Computed values

Formula & Symmetry & System & experiment & Method & Remark & Result \\
\hline
La5Si & Cmmm & - & - & DFT (r2SCAN) & doubtful: two programs disagree under PBEsol & b lattice parameter 16.07 Å \\
Si2Te3 & R-3m & same cell size and shape as Ge2Te3 & - & r2SCAN+rVV10 & - & average nearest-neighbor distance 2.766 Å; Si-site bond length averaged over the 6 nearest neighbours 2.811 Å \\
TiCoAgCu & P4mm & - & - & hybrid DFT (HSE06) & - & electronic density of states near the Fermi level (within about 0.2 eV) 0.627 states/eV per atom; avg. Fermi velocity v_F 2.793 10⁵ m/s \\
MnGa2S4 & I-4 & -1.5% biaxial strain in the (001) plane & - & DFT (r2SCAN) & - & softest optical mode frequency at q = 0 (negative if unstable) 104.6 cm⁻¹ \\
Mg3InGe8 & R-3m & - & - & DFT (PBEsol) & - & bulk modulus B 54 GPa \\
MgPb2ZnSe4 & P-42m & - & - & DFT (r2SCAN) & - & CBM effective mass 0.30 m₀ \\
Au3Ag4 & Immm & - & - & EAM (force field) & - & G_VRH 34.32 GPa; Young's modulus (Voigt–Reuss–Hill average) 94.56 GPa; ν (Hill average) 0.378; v_L (polycrystal) 3.474 km s⁻¹; transverse wave speed c_T in a polycrystalline solid 1.540 km s⁻¹; Debye temperature derived from elastic moduli 202.2 K \\
In4GaSb5 & I-4 & - & - & DFT (PBEsol) & - & elastic stiffness constant C44 28.92 GPa; ν (Hill average) 0.285; empirically estimated Vickers hardness 3.353 GPa; v_L (polycrystal) 3.611 km s⁻¹; transverse wave speed c_T in a polycrystalline solid 1.979 km s⁻¹; Debye temperature derived from elastic moduli 204.2 K \\
Au3Al2RhS6 & C2/m & - & - & DFT (PBEsol) & - & formation enthalpy -0.68 eV per atom \\
Ag2HgI4 & I-42m & - & Ag2HgI4 (I-4): volume = 36.01 Å³/atom (diffraction) & HISS & - & cell volume per atom 39.3 A^3/atom \\
Ba8Sb3As & Amm2 & - & - & WC & - & calculated E_gap 0.00 eV \\
RbNaS & P4/nmm & uniaxial [001] strain of -1% & - & PET-MAD-S 1.6 (machine-learned potential) & - & energy difference ΔE with respect to the unstrained lattice 0.208 meV atom⁻¹; σ (uniaxial, tension positive) -0.244 GPa \\
ZB InP & - & - & volume = 25.41 Å³/atom (diffraction) & DFT (r2SCAN) & - & cell volume per atom 25.8 A^3/atom \\
ordered Hf0.5Zr0.5Hg & P4mm & - & - & MACE-MPA-0 (machine-learned potential) & - & formation enthalpy -0.05 eV per atom \\
rhombohedral Ca3SiO5 & - & -3.6% (10-10) biaxial strain, out-of-plane dimension fixed & - & AM05 & - & calculated minimum vertical band gap 3.469 eV \\
BeCd2Se3 & P3m1 & - & - & DFT (LDA) & - & formation enthalpy -0.52 eV per atom \\
β-GaS & P63/mmc & uniaxial strain ∥ [11-20]: +3%, transverse dimensions constant & unstrained GaS (P63/mmc): smallest direct gap = 2.8 eV (298 K, approximate one-photon absorption edge) & rVV10 & - & calculated minimum vertical band gap 0.786 eV \\
V2Pt & Fmmm & - & - & HISS & - & calculated E_gap 0.00 eV \\
InAlPAs & Pmm2 & (001) plane strained biaxially by +3% & - & DFT (r2SCAN) & - & a 4.193 Å; b lattice parameter 4.221 Å; c lattice constant 5.605 Å; mass density 4.147 g cm⁻³; average nearest-neighbor distance 2.481 Å; distance from phosphorus to the closest atom in its first coordination shell 2.430 Å \\
delta-AuSn & - & uniaxial strain ∥ [1-100]: +3%, transverse dimensions constant & - & DFT (PBEsol) & without LO-TO splitting & highest-frequency Γ mode without LO–TO splitting 160 cm⁻¹ \\
Ti6PdAs2 & P-62m & - & - & PET-OMat-S (machine-learned potential) & - & bulk modulus B 133 GPa \\
CuAlSTe & Cc & (001) plane strained biaxially by +1% & - & DFT (r2SCAN) & - & softest optical mode frequency at q = 0 (negative if unstable) 71.79 cm⁻¹; mean electronic dielectric constant ε_∞ 7.471; zero-frequency electronic refractive index (directional average) 2.733 \\
CrWCl5F & P1 & - & - & DFT (r2SCAN) & not the ground state; doubtful: it includes the strain energy of another functional's geometry & formation energy referenced to the R-3 phases of CrWF6 and CrWCl6 -15.16 meV atom⁻¹ \\
CoWMo6 & C2/m & - & - & PBEsol+SOC & not the ground state & net magnetic moment μ 0.23 μB per atom \\